Computed values

Li3AuBr4 (I4/mmm), on the lattice of Li3AuCl4 | GGA-PBE | density of states within about 0.2 eV of the Fermi level 0.072 states/eV per atom
orthorhombic CSi7 (Amm2, #38), biaxially strained by +1.2% in the (100) plane | GGA-PBEsol | density of states within about 0.2 eV of the Fermi level 0.112 states/eV per atom | energy relative to the unstrained cell 3.344 meV/atom | mean in-plane stress, positive in tension 2.613 GPa
cubic TaBaO3 (Pm-3m, #221) | r²SCAN | volume 14 Å³/atom
trigonal ordered Sc0.5Ga0.5N (P3m1, #156), in the unit cell of ScAlN2 | PET-MAD-S 1.6 (machine-learned potential) | bulk modulus 183 GPa
HgZnSe2 (R3m) | Stillinger-Weber (force field) (remark: without LO-TO splitting) | highest zone-center phonon 317 cm-1
cubic InN (F-43m, #216), external pressure of 4.5 GPa | mBJ+SOC | calculated band gap 0.6 eV [measured: InN (zincblende, F-43m) at ambient pressure: band gap 0.61 eV (direct)]
orthorhombic ZnCdSeTe (Pmm2, #25), (001) plane strained biaxially by +2%, remaining dimensions unchanged | PET-MAD-S 1.6 (machine-learned potential) | lowest optical phonon at the zone centre (negative if imaginary) 51.08 cm⁻¹
orthorhombic V2WNbO8 (Cmm2, #35), ISPIN = 1 | r²SCAN | density of states within about 0.4 eV of the Fermi level 0.510 states/eV per atom
trigonal AlGa2As3 (P3m1, #156), [11-20] axis strained uniaxially by +1% | GW (G₀W₀@PBE) | calculated band gap 1.1 eV
rhombohedral Si5CGe4 (R3m, #160), [0001] axis strained uniaxially by -1% | r²SCAN | density of states within about 0.2 eV of the Fermi level 0.052 states/eV per atom | energy relative to the unstrained cell 1.306 meV/atom | uniaxial stress, positive in tension -2.131 GPa
monoclinic ZrLa2MgO6 (P2_1/c, #14), [100] axis strained uniaxially by +1.5% | GGA-PBEsol (remark: doubtful) | electron effective mass 1.47 m_e
BaPbZr2O6 (Amm2) | GGA-PBEsol | electron effective mass 0.62 m_e
tetragonal ordered AlAs0.5Sb0.5 (P-4m2, #115) | LDA | elastic Debye temperature 337.1 K
orthorhombic Au3La2Sb (Pmm2, #25), biaxially strained by -0.5% in the (001) plane | GGA-PBE | longest distance from Sb to its first shell of neighbours 2.795 Å | strain normal to the (001) plane 0.468 %
cubic SnK2Cl6 | GGA-PBE | volume 30 Å³/atom [measured: volume 27.64 Å³/atom (diffraction)]
orthorhombic Mo3C (Pnma, #62) | PET-OMat-S (machine-learned potential) | formation energy 0.0 eV/atom